r2SCAN run on orthorhombic HfPS (space group Immm, #71), (010)-oriented surface finished: workfunction = 5.2 eV
r2SCAN run on hexagonal Y5In3 (space group P63/mcm, #193) (remark: the magnetic order is undecided) finished: magnetic moment = 0.0 Bohr magnetons per atom
perturbation theory (r2SCAN) run on orthorhombic Li2Tl2GeTe4 (space group Fmm2, #42) finished: high-frequency dielectric constant ε∞ used in the AMSET calculation = 10.0
Boltzmann equation in r2SCAN+rVV10, with S's mass set to 79 run on tetragonal Ga2GeS (space group I-42d, #122), temperature: 300, mass of: S, mass: 79.0 finished: average lattice thermal conductivity at 300 K (BTE, r2SCAN) with the atomic mass of one element changed = 10.50 W/mK, largest eigenvalue of κ_lat (r2SCAN, phonon BTE, T = 300 K, one element's mass altered) = 10.68 W/mK, lowest directional κL at 300 K (r2SCAN, phonon BTE, mass of one element altered) = 10.14 W/mK, κL,max/κL,min at 300 K (r²SCAN, BTE, mass of one element modified) = 1.05, κ_lat (avg., isotopically pure, 300 K, r2SCAN-BTE, mass of one element modified) = 10.69 W/mK, mean relative phonon linewidth at 300 K (BTE, r2SCAN, one element's mass changed) = 1.26 %
PBEsol, for the best-conducting or the mean polarisation run on NbVInC (space group P63mc), wavelength: 633, thickness: 10 (remark: above a zero of ε1 at 0.83 eV that is too damped to count) finished: energy of the lowest-lying plasmon mode for the most conducting or the mean polarization = 16.83 eV
PBEsol run on hexagonal YRhSn (space group P-62m, #189) finished: electron-phonon resistivity at 300 K along the direction of highest conductivity = 39.87 micro-ohm cm, ρ_max/ρ_min over crystal directions = 1.91, electron-phonon resistivity at 77 K in the Ziman approximation = 12.58 micro-ohm cm, temperature coefficient of the phonon-limited resistivity at 300 K = 0.343 % per K, Drude relaxation time at 300 K = 7.6 fs, unscreened plasma energy ħω_p calculated with the PBEsol functional = 3.33 eV
r2SCAN run on monoclinic Ag2ZnSiS4 (space group Pc, #7) finished: phonon thermal conductivity along the c axis at 300 K from r2SCAN Boltzmann transport calculations = 0.61 W/mK
Boltzmann equation in the hybrid HSE06 run on orthorhombic MgHg2Se3 (space group Imm2, #44) finished: relative coherence contribution to the lattice thermal conductivity at 300 K (BTE, HSE06) = 7.00 %, lattice thermal conductivity anisotropy ratio κ_max/κ_min at 300 K (BTE, HSE06) = 1.78, lattice thermal conductivity along the least conductive direction at 300 K (BTE, HSE06) = 0.89 W/mK, phonon ⟨Γ/ω⟩ at 300 K (HSE06, BTE) = 5.30 %, average lattice thermal conductivity at 300 K (HSE06) = 1.21 W/mK
r2SCAN run on orthorhombic NbO(AsO4) (space group Pnma, #62) finished: B0 = 117 GPa
perturbation theory (r2SCAN) run on tetragonal Ga2MoO6 (space group P42/mnm, #136) finished: high-frequency dielectric constant ε∞ used in the AMSET calculation = 6.0
r2SCAN run on Ca3Pd2Zn9 (space group Immm), (001) surface finished: surface energy σ = 0.9 J/m2
r2SCAN run on Ti4WN4 (space group I4/m) finished: theoretical density = 7.68 g/cm^3, signed distance to the hull of all other phases (positive above) = 142 meV/atom, cohesive energy Ec = 6.68 eV per atom, density of states at the Fermi level = 0.25 per eV per atom
a fit to the RPA's screening (on r2SCAN's bands) run on ferroelectric lithium tantalate finished: screening parameter μ = 1.40 Å⁻¹
HSE06 run on tetragonal BaPr2PdO5 (space group P4/mbm, #127) (remark: 4f levels left out) finished: calculated smallest direct gap = 4.18 eV, calculated electronic band gap Eg with SOC included = 4.08 eV
r2SCAN run on monoclinic LuMoO4 (space group C2/c, #15) finished: theoretical density = 7.91 g/cm^3, signed distance to the hull of all other phases (positive above) = 12 meV/atom, cohesive energy Ec = 6.44 eV per atom
r2SCAN+rVV10 run on tetragonal Ca3CuON2 (space group P4/mmm, #123), (110)-oriented surface finished: surface energy σ = 0.9 J/m2
r2SCAN, from the optical spectrum run on hexagonal Hf5Ge3 (space group P63/mcm, #193) finished: Drude plasma frequency = 3.10 eV
r2SCAN run on Nd2Hg5 (space group Ibam) finished: second-largest principal plasma energy ħω_p as a fraction of the largest = 0.98, solar absorptance of a flat surface = 38 %, light transmittance τv of a layer of thickness 10 nm under daylight illumination = 24 %, plasmonic figure of merit −ε′/ε″ at 633 nm = 0.33, reflectivity at 633 nm = 61 %, 633 nm reflectivity contrast between light polarizations = 7 points
r2SCAN run on orthorhombic La2Cu2Cd (space group Cmmm, #65) finished: theoretical density = 7.08 g/cm^3, signed distance to the hull of all other phases (positive above) = 0 meV/atom, cohesive energy Ec = 3.61 eV per atom, density of states at the Fermi level = 0.78 per eV per atom
r2SCAN run on MgCdSe2 (space group P-4m2) finished: formation enthalpy = -1.1 eV per atom
r2SCAN run on Co5O8 (space group F-43m) finished: TD-DFT optical penetration depth δp at λ = 30.4 nm = 10.5 nm, TD-DFT optical penetration depth δp at λ = 58.4 nm = 6.5 nm, TD-DFT reflectivity R at λ = 30.4 nm = 1.72 %, TD-DFT reflectivity R at λ = 58.4 nm = 10.7 %
r2SCAN run on CaAl2Si2-type BaMg2As2 finished: volume = 27 Å^3/atom
HSE06+D3 run on orthorhombic Dy3GaS6 (space group Cmc21, #36) (remark: 4f levels left out) finished: calculated smallest direct gap = 2.95 eV; vs lab value: band gap 2.8 eV (powder, optical absorption edge)
r2SCAN run on trigonal YZrNi2P2 (space group P-3m1, #164) finished: volume = 16 Å^3/atom